First-principles data

Cu2GeSSe2 [Cmc21], +2.4% biaxial strain in the (010) plane, other dimensions held; vdW-DF-C09; energy relative to the unstrained structure 11.08 meV/atom; average of the two in-plane principal stresses (tension taken as positive) 3.320 GPa
ScSbSe [P4/nmm], ε_[001] = +4.5%, uniaxial; r2SCAN; wavenumber of the lowest-lying optical phonon at the Brillouin zone centre (negative if imaginary) 47.11 1/cm
chalcopyrite-type CuPN$_{2}$, -1.6% equibiaxial strain in (110); r²SCAN-L; energy relative to the unstrained structure 6.717 meV/atom; average of the two in-plane principal stresses (tension taken as positive) -6.814 GPa
TaWNb$_{8}$ [P$\bar{1}$]; HSE06; mean density of states in a window of roughly ±0.4 eV centred on E$_{F}$ 0.987 states/eV per atom; highest Gamma-point phonon wavenumber of the calculated cell 209.5 1/cm
Ti3TaO [Pm-3m]; N12 (remark: without LO-TO splitting); top zone-centre optical mode 562 1/cm
Ta$_{2}$CdC [P6$_{3}$/mmc]; PET-MAD-S 1.6 (machine-learned potential) (remark: without LO-TO splitting); top zone-centre optical mode 646 1/cm
LiFeF$_{6}$ [P312]; GAM; second-order elastic constant C$_{44}$ 8.65 GPa; largest local magnetic moment (spin contribution) 2.609 μB; Poisson's ratio (Voigt–Reuss–Hill average) 0.302; longitudinal wave velocity of the polycrystalline aggregate 3.793 km/s; shear sound speed (polycrystalline) 2.019 km/s; Debye temperature from elastic constants 294.6 K
Ti2Sn [P63/mmc], at 4 GPa; PBEsol; average volume per atom 17.2 Å^3/atom [observed: Ti2Sn (P63/mmc) at ambient pressure: volume 17.81 Å³/atom (diffraction)]
SnPbSi [P3m1]; r2SCAN; mean density of states in a window of roughly ±0.2 eV centred on E$_{F}$ 0.133 states/eV per atom
Na$_{3}$Tl$_{2}$InO$_{6}$ [C2/m]; r2SCAN; average electron effective mass 0.27 m_0
Zr$_{2}$As [I4/mmm], at the lattice parameters of Ti$_{2}$As; PBEsol (remark: without LO-TO splitting); top zone-centre optical mode 344 1/cm
Ga$_{2}$Al$_{3}$PN$_{4}$ [R3m]; HISS; theoretical electronic band gap 0.00 eV
RuRhP [F$\bar{4}$3m]; SOGGA (remark: without LO-TO splitting); top zone-centre optical mode 361 1/cm
inverse spinel Fe$_{3}$O$_{4}$, under 5 GPa; r²SCAN+rVV10 (remark: doubtful: the run may have ended in a false, metastable or unconverged electronic or spin state); largest local magnetic moment (spin contribution) 3.950 μB [observed: Fe3O4 (Fd-3m) at ambient pressure: ordered moment 3.7 μB (powder, for Fe, 298 K, B (octahedral) site, room temperature uncertain)]
ZnGa$_{4}$P$_{4}$S [R3m]; PBEsol; average volume per atom 20.0 Å^3/atom
Hf3FeRh2 [P4/mmm]; r²SCAN+SOC (remark: doubtful); magnetic moment per atom 0.22 μB per atom